First-principles data

PBE gives RuCoNiAl (F-43m) a theoretical energy band gap of 0.0 eV.

LDA predicts that Al1 B2 N4 Y1 (#156) has an average DOS within approximately ±0.4 eV of the Fermi level of 0.327 states/eV per atom.

MACE-MPA-0+D3(BJ) (machine-learned potential) predicts that Bi2 Sb2 Se3 Te3 (#160) has an atomic volume of 30 Å3/atom.

LAK predicts that Cu3 S4 Sb1 (#217) has an atomic volume of 20 Å3/atom. As measured, Cu3 S4 Sb1 (I-42m) has a volume of 19.49 Å³/atom (diffraction).

MACE-MPA-0 (machine-learned potential) predicts that BN (F-43m) (remark: without LO-TO splitting) has a highest-frequency Γ mode without LO–TO splitting of 966 1/cm. Measurements on it find a highest zone-centre phonon of 1056 cm⁻¹ (zinc blende (cubic), Raman scattering).

PBE gives Co1 F4 Pd1 (#65) (remark: doubtful: the run may have ended in a false, metastable or unconverged electronic or spin state) a formation enthalpy of -1.4 eV/atom.

PBE+D3 gives In1 Se1 (#160) an atomic volume of 30 Å3/atom.

r2SCAN predicts that ordered Ge<sub>0.25</sub>Si<sub>0.75</sub> (#156) has a theoretical lowest direct band-gap energy E<sub>dir</sub> of 1.015 eV.